DFT results

Experimentally, Ni (Fm-3m) has a C12 of 147 GPa (cubic, single crystal, 298 K), a C44 of 124.7 GPa (cubic, single crystal, 298 K), an ordered moment of 0.6 μB (for Ni, reduced to saturation at 0 K), a Poisson's ratio of 0.31 (polycrystal, 295 K), a longitudinal speed of sound of 6040 m/s (298 K) and a transverse speed of sound of 3000 m/s (298 K). Calculations on Ni with r2SCAN meta-GGA yield an elastic constant C12 of 181.8 GPa, an elastic constant C44 of 146.3 GPa, a largest spin moment on one atom of 0.721 μB, a Poisson's ratio (Hill average) of 0.296, a longitudinal speed of sound in a polycrystal of 6.309 km/s and a transverse speed of sound in a polycrystal of 3.396 km/s.